We ran BEEF-vdW on Sr2TeI2 (R-3m, No. 166) and found that its volume is 46 Å³ per atom. We ran SevenNet-0 (machine-learned potential) on TiRh4ZnCdAl (P4mm) (+3% uniaxial strain along [001]) and found that its volume is 15 Å³ per atom. We ran PET-OMat-S (machine-learned potential) on PrCoSi (P4/nmm, No. 129) (remark: doubtful: it relaxed to a cell whose proportions differ from the given one's by over 8%) and found that its volume is 20 Å³ per atom. When YSe2 (Immm, No. 71) is calculated with DFT-r2SCAN, the volume is 26 Å³ per atom. When CsZnP (P-6m2, No. 187) is calculated with DFT (LDA), the volume is 26 Å³ per atom. We ran DFT-PBEsol on In3BP4 (Imm2, No. 44) and found that its volume is 22 Å³ per atom. We ran SevenNet-0 (machine-learned potential) on AlB2-type CrB2 (P6/mmm) and found that its volume is 8 Å³ per atom. In the lab, it shows a volume of 7.82 Å³/atom (diffraction). We ran AM05 on Cd2SnSSe2 (P-3m1, No. 164) and found that its volume is 23 Å³ per atom. When H8TiN2F6 (P-3m1, No. 164) (under 3 GPa) is calculated with vdW-DF2, the volume is 8 Å³ per atom. As measured, H8TiN2F6 (P-3m1) at ambient pressure has a volume of 8.39 Å³/atom (diffraction). When Sc4Ir3 (R-3m, No. 166) (uniaxial [11-20] strain of +0.5%) is calculated with DFT-HSE06, the volume is 19 Å³ per atom. When SiI4 (I-43m, No. 217) is calculated with r²SCAN+D3(BJ) (remark: doubtful: two programs disagree under rev-vdW-DF2), the volume is 50 Å³ per atom. In the lab, SiI4 (Pa-3) shows a volume of 42.98 Å³/atom (diffraction). When Ti4Mo (I4/m, No. 87) (uniaxial [100] strain of +1%) is calculated with DFT-PBEsol, the volume is 16 Å³ per atom.